Calculated properties

* B3N2P in P3m1: PET-OMat-S (machine-learned potential) lowest optical phonon frequency at Γ (imaginary shown as negative) 237.0 cm⁻¹
* TiTaSiGe in Pmn21, (100) surface, 3.5 Å film: DFT-PBE average DOS within approximately ±0.2 eV of the Fermi level 1.181 states/eV per atom
* c-Si, N(Si), 1 in 54: AM05 (remark: doubtful: it includes the strain energy of another functional's geometry) substitutional energy 1.10 eV
* matlockite-type BiOCl, 2D sheet, 2 layers: HSE06@PBE calculated energy gap 3.66 eV; vs experiment: bulk BiOCl (P4/nmm): band gap = 3.19 eV (indirect)
* tetragonal Li2ScInO4 (100) surface in I-4m2, 6.4 Å film: hybrid DFT (HSE06) calculated smallest direct gap 4.429 eV
* orthorhombic YScInN3 (010) surface in Imm2, 4.7 Å film: hybrid DFT (HSE06) calculated energy gap 2.36 eV
* orthorhombic ZrGeSi4O12 in C222: MACE-MPA-0+D3(BJ) (machine-learned potential) ω_max(Γ) of the simulation cell 1177 cm⁻¹
* orthorhombic TaNbO5 in Immm, W(Nb), 1 in 4: DFT-PBE a-axis lattice constant 3.851 Å, unit-cell parameter b 7.753 Å, unit-cell edge length c 13.15 Å, mean dopant–neighbour distance over the 5 closest atoms 1.908 Å, relative change in volume per atom -0.529 %
* tetragonal ordered MgS0.5Se0.5 in I-4m2, Mg(i) (q = 0), 32-atom cell: DFT (r2SCAN) (remark: doubtful) total spin moment per cell 0.418 Bohr magnetons, highest spin magnetic moment among all atomic sites 0.005 Bohr magnetons
* monoclinic Zr2Ta5C7 in C2/m, F(C) (site 3 of 4), 1 in 21: DFT (r2SCAN) a-axis lattice constant 5.571 Å, unit-cell parameter b 3.216 Å, unit-cell edge length c 18.46 Å, mean dopant–neighbour distance over the 6 closest atoms 2.503 Å, relative change in volume per atom 1.354 %
* rhombohedral AlBNSb (11-20) surface in R3m, 8.5 Å film: DFT-PBEsol surface energy per unit area 0.53 J m⁻²
* In2GaS4 in P3m1: PBE+D3(BJ) V/N 23.9 A^3/atom
* triclinic SnPbGe2Bi4Te10 in P1: DFT-PBEsol mass per unit volume 7.292 g/cc, mean NN distance 2.951 Å, a-axis lattice constant 7.523 Å, unit-cell parameter b 7.598 Å, unit-cell edge length c 11.56 Å, average distance from Sn to its 6 nearest neighbors 3.116 Å
* monoclinic SnCSi10 in Cm: DFT-PBE ΔE_f 0.20 eV atom⁻¹
* InGa4As3Sb2 in Cm: DFT-PBEsol V/N 26.1 A^3/atom
* rock salt CaTe in Fm-3m: DFT (LDA) V/N 30.3 A^3/atom; vs experiment: volume = 31.93 Å³/atom (diffraction)
* B20 OsSi, Si(Os) (q = 0), 32-atom cell: DFT-PBE mean outward relaxation of the nearest neighbours around the defect -0.063 Å, max. displacement of host atoms 0.210 Å
* monoclinic ScInGa2O6 in Cm: MACE-MPA-0+D3(BJ) (machine-learned potential) bulk modulus K 111 GPa
* rock-salt HfC in Fm-3m, (001) surface, 11.5 Å film: SCAN (remark: doubtful: it includes the strain energy of another functional's geometry) surface energy per unit area 1.88 J m⁻²; vs experiment: HfC (phase not stated): mean surface energy = 1.825 J/m² (1773 K, multiphase equilibrium)
* SbBr3 in C2/m, sheet, 2 layers: PBE+D3(BJ) calculated smallest direct gap 2.407 eV
* monoclinic PdNb2O3S3 in Cm, 2D sheet, 2 layers: DFT (r2SCAN) calculated energy gap 0.00 eV
* rhombohedral ordered Cd0.5Zn0.5Te (11-20) surface in R3m, 4.5 Å film: HSE06@PBE electron affinity (EA) 3.10 eV
* hexagonal TaWS2Se2 in P-6m2: PBE+D3(BJ) bulk modulus K 59 GPa
* rhombohedral GeSb2Se2Te2 in R3m, 2D sheet, 1 layer: PBE+rVV10L (remark: doubtful) ionization energy 5.83 eV